SevenNet-0 (machine-learned potential) predicts that YZrPt2 intermetallic (No. 38) has a bulk elastic modulus of 120 GPa. PET-MAD-S 1.6 (machine-learned potential) predicts that cubic Laves phase CaPd2 has a mean atomic volume of 19.0 Å^3/atom. GGA-PBE gives a 2D sheet of S2SnTe2Zr a density of states within about 0.2 eV of the Fermi energy of 0.284 states/eV per atom. GGA-PBEsol gives WO3 (P-421m) a mean atomic volume of 13.9 Å^3/atom. In the lab, WO3 (P21/c) shows a volume of 13.22 Å³/atom (diffraction). r²SCAN predicts that MnIrAl2 intermetallic (No. 123) has a total magnetic moment per atom of 0.63 μ_B/atom. GGA-PBE gives L12 LaPd3 (No. 221) a mean atomic volume of 19.2 Å^3/atom. In experiments on it, the volume is 18.98 Å³/atom (diffraction). r²SCAN predicts that HgMgSeTe (No. 25) has a mean atomic volume of 31.1 Å^3/atom. GGA-PBEsol gives SSeSnZn (No. 38) (at 6 gigapascals) a mean atomic volume of 19.3 Å^3/atom.